HSE06+D3 run on C8H2Cl4O4 [C2/m] finished: unit-cell edge length a = 8.256 angstrom, lattice parameter b = 11.46 angstrom, lattice parameter c = 5.863 angstrom, ρ = 1.837 g/cm^3, ⟨dNN⟩ = 1.337 angstrom, lattice parameter β (conventional cell) = 97.81 degrees
r²SCAN run on RhPdAs [P-62m], +1% [0001] uniaxial strain finished: unit-cell edge length a = 6.427 angstrom, lattice parameter c = 3.760 angstrom, ρ = 10.53 g/cm^3, ⟨dNN⟩ = 2.464 angstrom, distance from arsenic to the closest atom in its first coordination shell = 2.398 angstrom, largest As–ligand distance in the first coordination shell = 2.723 angstrom
r²SCAN run on V3Mo2 [R-3m], +1.5% [11-20] uniaxial strain finished: unit-cell edge length a = 4.250 angstrom, lattice parameter c = 13.51 angstrom, ρ = 8.053 g/cm^3, ⟨dNN⟩ = 2.585 angstrom, distance from vanadium to the closest atom in its first coordination shell = 2.579 angstrom, largest V–ligand distance in the first coordination shell = 3.064 angstrom
HSE06 run on ordered Hg0.4Zn0.6S [R3m], -3% [1-100] uniaxial strain finished: unit-cell edge length a = 3.886 angstrom, lattice parameter c = 49.45 angstrom, ρ = 5.714 g/cm^3, ⟨dNN⟩ = 2.380 angstrom, distance from sulfur to the closest atom in its first coordination shell = 2.331 angstrom, largest S–ligand distance in the first coordination shell = 2.535 angstrom
PBEsol run on ordered Sn0.2Ge0.8Se [C2/m] finished: unit-cell edge length a = 13.22 angstrom, lattice parameter b = 3.983 angstrom, lattice parameter c = 9.782 angstrom, ρ = 5.957 g/cm^3, ⟨dNN⟩ = 2.757 angstrom, lattice parameter β (conventional cell) = 119.5 degrees
r2SCAN+D3(BJ) run on mercurous sulfate [P2/c], -1.6% [010] uniaxial strain finished: unit-cell edge length a = 6.347 angstrom, lattice parameter b = 4.324 angstrom, lattice parameter c = 8.431 angstrom, ρ = 7.143 g/cm^3, ⟨dNN⟩ = 1.688 angstrom, distance from sulfur to the closest atom in its first coordination shell = 1.457 angstrom; vs measured: Hg2SO4 (P2/c): a = 6.28, b = 4.427, c = 8.367 Å (X-ray diffraction, on the paper's own axes)
r²SCAN run on Y2ScInN4 [I-4m2] finished: unit-cell edge length a = 4.775 angstrom, lattice parameter c = 9.428 angstrom, ρ = 6.081 g/cm^3, ⟨dNN⟩ = 2.326 angstrom
r²SCAN run on Ga7NP3As3 [R3m], at 3 gigapascals finished: unit-cell edge length a = 3.799 angstrom, lattice parameter c = 65.12 angstrom, ρ = 5.018 g/cm^3, ⟨dNN⟩ = 2.276 angstrom, distance from phosphorus to the closest atom in its first coordination shell = 2.324 angstrom, largest P–ligand distance in the first coordination shell = 2.333 angstrom
HSE06 run on Mg2ZnHgTe4 [Pm] finished: unit-cell edge length a = 6.415 angstrom, lattice parameter b = 4.526 angstrom, lattice parameter c = 9.052 angstrom, ρ = 5.212 g/cm^3, ⟨dNN⟩ = 2.733 angstrom
r2SCAN+rVV10 run on Ti2NbMoS8 [Pmm2] finished: unit-cell edge length a = 3.300 angstrom, lattice parameter b = 12.15 angstrom, lattice parameter c = 5.719 angstrom, ρ = 3.918 g/cm^3, ⟨dNN⟩ = 2.428 angstrom, distance from sulfur to the closest atom in its first coordination shell = 2.420 angstrom
r2SCAN+rVV10 run on InB3N2P2 [Pmm2], -1.5% equibiaxial strain in (010) finished: unit-cell edge length a = 3.018 angstrom, lattice parameter b = 6.707 angstrom, lattice parameter c = 5.426 angstrom, ρ = 3.586 g/cm^3, ⟨dNN⟩ = 1.690 angstrom, distance from nitrogen to the closest atom in its first coordination shell = 1.391 angstrom
PBEsol run on Gd4SnPTe2 [P2/m], ordered, space group P2/m, 46% unlike pairs finished: unit-cell edge length a = 7.394 angstrom, lattice parameter b = 4.240 angstrom, lattice parameter c = 7.463 angstrom, ρ = 7.766 g/cm^3, ⟨dNN⟩ = 2.953 angstrom
r²SCAN run on Au2Co2TeO6 [C2/m], +3% equibiaxial strain in (010) finished: unit-cell edge length a = 5.509 angstrom, lattice parameter b = 9.088 angstrom, lattice parameter c = 6.526 angstrom, ρ = 7.700 g/cm^3, ⟨dNN⟩ = 1.999 angstrom, distance from tellurium to the closest atom in its first coordination shell = 1.921 angstrom
r2SCAN+D3(BJ) run on C3H6NSb [C2/c] finished: unit-cell edge length a = 10.79 angstrom, ρ = 2.302 g/cm^3, ⟨dNN⟩ = 1.197 angstrom, lattice parameter β (conventional cell) = 108.9 degrees, distance from hydrogen to the closest atom in its first coordination shell = 1.086 angstrom, largest H–ligand distance in the first coordination shell = 1.088 angstrom; vs measured: a = 11.313, b = 6.175, c = 16.701 Å (single crystal, 173 K, single-crystal X-ray diffraction, on the paper's own axes)
PBEsol run on Zr3Co3Zn2Hg [Amm2], -4.5% equibiaxial strain in (001) finished: unit-cell edge length a = 6.341 angstrom, lattice parameter b = 11.44 angstrom, lattice parameter c = 7.469 angstrom, ρ = 9.582 g/cm^3, ⟨dNN⟩ = 2.506 angstrom, distance from zirconium to the closest atom in its first coordination shell = 2.548 angstrom
r²SCAN run on MgLaLuO4 [Aem2], at 4 gigapascals finished: unit-cell edge length a = 5.519 angstrom, lattice parameter b = 5.355 angstrom, lattice parameter c = 11.82 angstrom, ρ = 7.648 g/cm^3, ⟨dNN⟩ = 2.062 angstrom, distance from magnesium to the closest atom in its first coordination shell = 1.940 angstrom